DFT results

| Compound | Symmetry | Functional | Volume [Å³/atom] | measured |
|---|---|---|---|---|
| C$_{13}$H$_{9}$N$_{4}$S$_{3}$ | P$\bar{1}$ | r2SCAN+rVV10 | 11 | - |
| Ba$_{6}$PdP$_{2}$ | C2/m | r2SCAN+rVV10 | 48 | - |
| Li2ZnNpF8 | Cmmm | r2SCAN | 12 | - |
| Rb$_{2}$NaNiF$_{6}$ | I4/mmm | r2SCAN+U | 14 | - |
| La$_{7}$AgMn$_{8}$O$_{23}$ | Pm | r2SCAN+U | 12 | - |
| indium antimonide-I | - | revTPSS | 35 | volume 34.12 Å³/atom (diffraction) |
| Ba$_{2}$MgAg | R3m | r2SCAN+rVV10 | 43 | - |
| Nb | Im-3m | r2SCANh | 18 | volume 18.56 Å³/atom (diffraction) |
| Ca$_{8}$ZnIn$_{2}$ | Immm | r2SCAN | 33 | - |
| TiV$_{6}$Sn$_{6}$ | P6/mmm | r2SCAN | 18 | - |
| ThBrCl | P3m1 | r2SCAN+rVV10 | 28 | - |
| Sr$_{5}$Ge$_{2}$Sb | I4/mcm | r2SCAN | 34 | - |
| BiW$_{4}$O$_{12}$ | Fmmm | r2SCAN+U | 13 | - |
| α-dysprosium | - | PBE0 | 33 | volume 31.52 Å³/atom (diffraction) |
| Ba$_{7}$Bi(BO$_{3}$)$_{6}$ | R$\bar{3}$ | r2SCAN | 15 | - |
| Ca$_{5}$BiP$_{2}$ | I4/mcm | r2SCAN+rVV10 | 27 | - |